## hexagonal PbSe in P6_3/mmc, #194
rev-vdW-DF2 results
calculated bandgap energy: 0.00 eV
measured: PbSe (phase not stated): band gap = 0.26 eV (300 K, thermal band gap)

## HfZrSe4 in Pmmn
HSE06@PBE results
calculated bandgap energy: 1.15 eV

## fergusonite YTaO4 in C2/c, #15
MACE-MPA-0 (machine-learned potential) results
E_f: -3.43 eV/atom
measured: formation enthalpy = -2067 kJ/mol, or -3.571 eV/atom (powder, 298 K, oxide melt solution calorimetry)

## CsYCd8 in C2/m
GGA-PBE results
calculated bandgap energy: 0.00 eV

## trigonal BeCdNI in P3m1, #156, pressurized to 5 GPa
PW91 results
calculated bandgap energy: 0.84 eV

## orthorhombic GeSi2O6 in C222, #21
GGA-PBEsol results
average volume per atom: 14.8 Å³/atom

## hexagonal Re3V3Pt2 in P-6m2, #187
revTPSS results
calculated bandgap energy: 0.00 eV

## NaLiS2 in P63/mmc, +1.5% biaxial strain in the (0001) plane
DFT-LDA results
hole effective mass (harmonic mean over directions): 0.678 mₑ
strain-induced change in total energy: 1.957 meV/atom
average in-plane normal stress (+ tensile, − compressive): 1.202 GPa

## wurtzite AlN in P6_3mc, #186, under biaxial strain of +0.75% in the (0001) plane
PET-OMAD-S+D3(BJ) (machine-learned potential) results
average volume per atom: 10.4 Å³/atom
measured: unstrained AlN (P63mc): volume = 10.43 Å³/atom (diffraction)

## tetragonal AlNbO4 in P-4m2, #115
optB86b-vdW results
remark: doubtful
average electron effective mass: 0.72 mₑ

## tetragonal Co3Ag3Sb2 in P4mm, #99
GGA-PBE results
magnetic moment per atom: 0.47 Bohr magnetons per atom

## cubic SbAs in Pm-3m, #221
r²SCAN results
ρ_calc: 7.186 g/cm3
average nearest-neighbour interatomic distance: 3.091 angstrom
unit-cell parameter a: 3.569 angstrom
average As-site bond length (8 nearest neighbors): 3.091 angstrom
measured: SbAs (allemontite, R-3m): density = 6.277 g/cm³ (calculated from lattice constants, X-ray density)

## monoclinic TaWTi6C8 in P2/m, #10, -2.25% strain applied along the [010] axis
GGA-PBEsol results
maximum distance from C to its first-shell neighbors: 2.190 angstrom
mean strain normal to the load axis: 0.496 %

## rhombohedral InScO3 in R32, #155
GGA-PBEsol results
remark: without LO-TO splitting
highest-frequency Γ mode without LO–TO splitting: 604 cm^-1

## monoclinic GaLuO3 in Cm, #8
GGA-PBE results
remark: doubtful: the cells may differ in a second way, such as a distortion that only some of them made, so their differences needn't come from the stated change
average volume per atom: 11.6 Å³/atom

## hexagonal NbWS4 in P-6m2, #187, under biaxial strain of +0.8% in the (0001) plane
vdW-DF-C09 results
density of states within about 0.2 eV of the Fermi energy: 0.439 states/eV per atom
strain-induced change in total energy: 2.117 meV/atom
average in-plane normal stress (+ tensile, − compressive): 2.193 GPa